DFT results

According to BEEF-vdW, MoSiGe (space group No. 153) (remark: doubtful: the gap is so narrow that the bands may be crossed or inverted) has a calculated bandgap of 0.1 eV.

According to DD-RSH-CAM, spinel Ge2SiN4 ((111) biaxial strain, ε∥ = +3%, ε⊥ = 0) has a calculated bandgap of 3.1 eV.

At the rev-vdW-DF2 level, HfZr3Au2 (space group No. 99) shows a calculated bandgap of 0.0 eV.

At the WC level, TiAuIn (space group No. 216) shows a calculated bandgap of 0.4 eV.

According to SCAN, γ′-Ni4N ((001) biaxial strain, ε∥ = +2.4%, ε⊥ = 0) has a calculated bandgap of 0.0 eV.

At the PBEsol+D3 level, In2GaAlAs4 (space group No. 160) (remark: doubtful: the gap is so narrow that the bands may be crossed or inverted) shows a calculated bandgap of 0.1 eV.

According to DFT (LDA), CoCu2In2 (space group No. 156) (at p = 4 GPa) has a calculated bandgap of 0.0 eV.

According to DD-RSH-CAM+SOC, LuYTa2O8 (space group No. 3) has a calculated bandgap of 7.1 eV.

At the M08-SO level, KAuS2 (space group No. 127) shows a calculated bandgap of 4.4 eV.

At the DD-PBE0 level, Rb2Sb2SSe3 (space group No. 1) shows a calculated bandgap of 2.6 eV.

At the B3LYP level, In3AlSb4 (space group No. 121) shows a calculated bandgap of 1.1 eV.

At the DFT-PBEsol level, Li2GaAlSe2S2 (space group No. 5) (keeping the Li2InAlSe2S2 lattice) shows a calculated bandgap of 1.8 eV.

According to HISS, Cd3S2Se (space group No. 186) has a calculated bandgap of 2.2 eV.

According to DD-r2SCANH+SOC, tetradymite (Bi2Te2S) (under uniaxial strain of -1% in the [11-20] direction) has a calculated bandgap of 0.2 eV. As measured, unstrained Bi2Te2S (R-3m) has a band gap of 0.22 eV (polycrystal, from the Seebeck coefficient against temperature).

According to DFT-r2SCAN, CsGeF3 (space group No. 11) (remark: doubtful: two programs disagree under PBEsol) has a calculated bandgap of 4.2 eV.

According to AM05, Ba3GaO5 (space group No. 140) has a calculated bandgap of 0.0 eV.

According to DFT-HSE06, LiTlCl2 (space group No. 63) ((010)-plane biaxial strain: -3%) has a calculated bandgap of 4.0 eV.

At the DD-RSH-CAM level, KTl2TaO4 (space group No. 8) ((001)-plane biaxial strain: -1.5%) shows a calculated bandgap of 4.7 eV.

According to MGGAC, Mg2HgZn5Se8 (space group No. 156) (under uniaxial strain of +1.5% in the [11-20] direction) has a calculated bandgap of 1.7 eV.

At the DFT (LDA) level, KNa2Au3SbAs (space group R3m) (remark: doubtful: the gap is so narrow that the bands may be crossed or inverted) shows a calculated bandgap of 0.1 eV.

According to OFR2, B3PAsSb (space group Imm2) (at 3 GPa) has a calculated bandgap of 0.5 eV.

At the DFT (LDA) level, Au2AgAl (space group Immm) shows a calculated bandgap of 0.0 eV.

At the DFT-HSE06 level, Cu2GeSSe2 (space group No. 36) ((010)-plane biaxial strain: +2.4%) shows a calculated bandgap of 0.9 eV.

According to r2SCAN+rVV10, Hf2TiSe6 (space group No. 148) ((0001)-plane biaxial strain: +3%) has a calculated bandgap of 0.3 eV.